Simulation summary

With MACE-MPA-0 (machine-learned potential), we obtain for O3-type NaCoO2 an average volume per atom of 10.0 A^3/atom.

Calculations on the (11-20) surface of Ga3AlN4 (space group P3m1) (4.8 Å film) with HSE06@PBE yield an E_vac − E_VBM of 6.37 eV.

With GGA-PBEsol, we obtain for face-centered cubic Cu an average volume per atom of 11.2 A^3/atom. As measured, it has a volume of 11.81 Å³/atom (diffraction).

With r²SCAN, we obtain for an As atom occupying a Ge lattice site (As_Ge) in B20 RhGe (space group P2_13) (site fraction 1/16) a substitutional energy of 0.45 eV.

Calculations on CaF2-type NiSi2 with GGA-PBE yield an a-axis lattice constant of 5.445 angstrom, a mass density of 4.727 g/cm^3, an average nearest-neighbor distance of 2.358 angstrom and a closest atom–atom distance of 2.358 angstrom. As measured, it has a = 5.39 Å (fluorite) and a density of 4.83 g/cm³ (cubic, 298 K).

With GGA-PBEsol, we obtain for an orthorhombic ThWB4(010) slab (space group Cmmm) (d_slab = 4.8 Å) a DOS near EF (about ±0.2 eV) of 0.871 states/eV per atom.

With PBE+D3(BJ), we obtain for rhombohedral InSbSe3 (space group R3m) an average electron effective mass of 0.20 m₀.

With GGA-PBEsol, we obtain for a neutral missing O atom (v_O) (site 2 of 2) in rhombohedral ordered Ga1.5Al0.5O3 (space group R3) (40-site supercell) an avg. 1NN radial relaxation around the defect (+ outward, − inward) of -0.092 angstrom and a maximum host-atom displacement of 0.325 angstrom.